First-principles data

Crystal; Symmetry; System; Theory; Remark; Result; lab value
triclinic In₁₂C₂P₃N; P1, #1; -; r²SCAN; -; DOS near E_F (about ±0.4 eV) 0.245 states/eV per atom; -
pyrochlore yttrium ruthenate; -; -1% [001] uniaxial strain; r²SCAN; -; average volume per atom 11.9 Å3/atom; -
trigonal Mg₂TiS₄; P3̄m1, #164; -; r²SCAN; -; bulk modulus 57 GPa; -
orthorhombic CH₃Br; Cmc2₁, #36; -; r²SCAN+D3(BJ); without LO-TO splitting; highest phonon wavenumber at q = 0 (without LO–TO splitting) 3200 cm-1; -
monoclinic RbCo₃O₆; C2/m, #12; ε_biax = +2% in the (010) plane, all other strains zero; GGA-PBEsol; -; net magnetic moment μ 0.20 Bohr magnetons per atom; -
trigonal Tl₂CrF₆; P3̄m1, #164; -; r²SCAN; doubtful: the run may have ended in a false, metastable or unconverged electronic or spin state; computed energy gap 0.00 eV; -
hexagonal strontium nickelate; -; ε_biax = +2.4% in the (112̄0) plane, all other strains zero; HSE; doubtful; effective mass of electrons 1.32 m₀; -
tetragonal MgRuNi₂C; P4/mmm, #123; -; PBEsol+DMFT; -; "maximum dynamically screened moment of a d shell in the paramagnetic state 0.080 μ_B; maximum short-time (τ = 0) d-shell moment 1.433 μ_B; quasi-particle mass in units of the bare band mass 1.339"; -
AgBiSiSe4; C2; I-4 order; vdW-DF2; doubtful: the cells may differ in a second way, such as a distortion that only some of them made, so their differences needn't come from the stated change; computed energy gap 0.71 eV; -
Rb2CaSe2O8; R-3m; -2.25% biaxial strain in the (0001) plane; TASK; doubtful; directionally averaged hole effective mass (harmonic mean) 4.129 m₀; -
orthorhombic AlBiTe; Cmc2₁, #36; -; GGA-PBEsol; -; ΔE_f -0.07 eV per atom; -
orthorhombic Hf₇AlC₂N₂; Pmm2, #25; at 8 gigapascals; GGA-PBEsol; -; DOS near E_F (about ±0.4 eV) 0.475 states/eV per atom; -
monoclinic Ag₅Ga₃; C2/m, #12; -; HSE03; -; computed energy gap 0.00 eV; -
hcp cobalt; P6₃/mmc, #194; parallel spins; GGA-PBEsol; -; largest local spin magnetic moment μ_spin 1.534 μ_B; Co (P63/mmc): ordered moment = 1.71 μB (powder, for Co)
monoclinic FeAuSb₄; P2/m, #10; +1.5% (001) biaxial strain; v2-sregTM; -; DOS near E_F (about ±0.2 eV) 0.519 states/eV per atom; -
rhombohedral In₄NSb₃; R3m, #160; -; HSE; -; DOS near E_F (about ±0.2 eV) 0.123 states/eV per atom; -
tetragonal ScNiBi₂; P4/nmm, #129; at 1.5 gigapascals; r²SCAN; -; average volume per atom 21.9 Å3/atom; -
orthorhombic PtSi₂; Pnnm, #58; -; GGA-PBEsol; -; computed energy gap 0.00 eV; -
monoclinic MgSn₅Se₆; C2/m, #12; +5.4% shear deformation between [100] and [010]; SOGGA; -; "total energy per atom referenced to zero strain 7.037 meV per atom; shear stress σ_s 1.636 GPa"; -
monoclinic Na₂AlGaTe₄; Pc, #7; -; GGA-PBEsol; -; average volume per atom 33.0 Å3/atom; -
orthorhombic GaAl₄AsSb₄; Imm2, #44; at 4 gigapascals; r²SCAN; -; "first-shell Al bond distance (max.) 2.626 Å; volume change -5.866 %"; -
tetragonal LaNi₂S₄; I4₁/a, #88; -; rMS-RPBEl; doubtful: it includes the strain energy of another functional's geometry; ΔE_f -0.82 eV per atom; -
cubic CrFe₄Rh; F4̄3m, #216; ε_biax = +2.25% in the (001) plane, all other strains zero; DFT-LDA; doubtful; net magnetic moment μ 0.87 Bohr magnetons per atom; -
monoclinic Ni₂Co₃Cu₃Al₂; Pm, #6; -; EAM (force field); -; average volume per atom 12.2 Å3/atom; -
Ba3Mo2O9; R-3m; -; GW (G0W0@r²SCAN); -; computed energy gap 3.62 eV; -
orthorhombic V₂CrRh₅; Imm2, #44; -; r²SCAN+rVV10; doubtful; net magnetic moment μ 0.34 Bohr magnetons per atom; -
hexagonal Li₆AsSb; P6̄m2, #187; -; r²SCAN; -; average volume per atom 18.0 Å3/atom; -
Ti3CrTe6; R-3; -; r²SCAN; -; average volume per atom 26.2 Å3/atom; -
Mg4IrPtAl2; P-6m2; -2% biaxial strain in the (0001) plane; HSE; -; computed energy gap 0.00 eV; -
tetragonal Hf₄MoSi₃; I4/mcm, #140; +0.8% (110) biaxial strain; r²SCAN; -; computed energy gap 0.00 eV; -
BaSBr; Immm; -; DFT-LDA; -; computed E_g^dir 2.223 eV; -
monoclinic Cd₃AsCl₃; Pm, #6; -; r²SCAN; -; "S-wave velocity of the polycrystalline material 1.256 km s⁻¹; Debye temperature from elastic constants 132.6 K"; -